DFT results

tetragonal hafnium titanate [P-4m2], under 9 GPa
functional: HSE06
calculated Eg: 3.9 eV
experimental value: HfTiO4 (orthorhombic, Pbcn): optical gap 3.42 eV (nanostructure, nanocrystalline sputtered film, allowed indirect transition, optical transmission)

tetragonal In2N7Sc5 [I4/mmm], under 6 GPa
functional: PBEsol
remark: doubtful: the gap is so narrow that the bands may be crossed or inverted
calculated Eg: 0.1 eV

trigonal C5HfSi4 [P3m1], constrained to the GeSi4C5 lattice
functional: PBE0
calculated Eg: 2.4 eV

orthorhombic Br6Cs2PbZn [Pmm2], under 1 GPa
functional: LDA
calculated Eg: 1.7 eV

trigonal Bi2GeSb2Se7 [P3m1]
functional: PBE0@PBE
remark: doubtful: the step to a band edge, which was taken from another method's bands, may not hold here
calculated Eg: 0.7 eV

monoclinic S5SeW3 [Cm], +3% (001) biaxial strain, out-of-plane dimension fixed
functional: PBE
calculated Eg: 0.7 eV

orthorhombic lead selenide [Cmcm]
functional: LDA
remark: doubtful: the k-points may have missed a band edge, or a crossing of bands
calculated Eg: 0.6 eV
experimental value: PbSe (cubic, Fm-3m): band gap 0.27 eV (300 K)

monoclinic PbSSeSn [Pm]
functional: B3PW91
calculated Eg: 1.5 eV

PbTiO2Se [P4mm]
functional: HSE06
calculated Eg: 1.3 eV

HfZr3Se8 [P-4m2]
functional: PBE0@PBE
remark: doubtful: the step to a band edge, which was taken from another method's bands, may not hold here
calculated Eg: 1.8 eV

In2GaAlAs3P [Cm], +2.4% biaxial strain in the (001) plane, other dimensions held
functional: PBEsol
calculated Eg: 0.2 eV

cubic rubidium zinc fluoride
functional: HSEsol
calculated Eg: 6.1 eV

YPt2Si2 [I4/mmm]
functional: MS2
calculated Eg: 0.0 eV
experimental value: YPt2Si2 (P4/nmm): band gap 0 eV (a metal, no gap)

ferroelectric lithium niobate [R3c], +1.6% strain along the [0001] axis, no transverse cell relaxation
functional: HSE06@PBE
calculated Eg: 5.4 eV
experimental value: unstrained LiNbO3 (R3c): optical gap 3.78 eV

cubic barium titanate
functional: GW (G₀W₀@PBE)
calculated Eg: 3.0 eV
experimental value: band gap 3.41 eV (thermal gap from high-temperature equilibrium conductivity (above 600 C), conductivity minimum vs PO2)

cubic BaZrO3 [Pm-3m], +3% biaxial strain in the (001) plane
functional: r2SCAN
calculated Eg: 3.4 eV
experimental value: unstrained BaZrO3 (cubic perovskite, Pm-3m): band gap 5.3 eV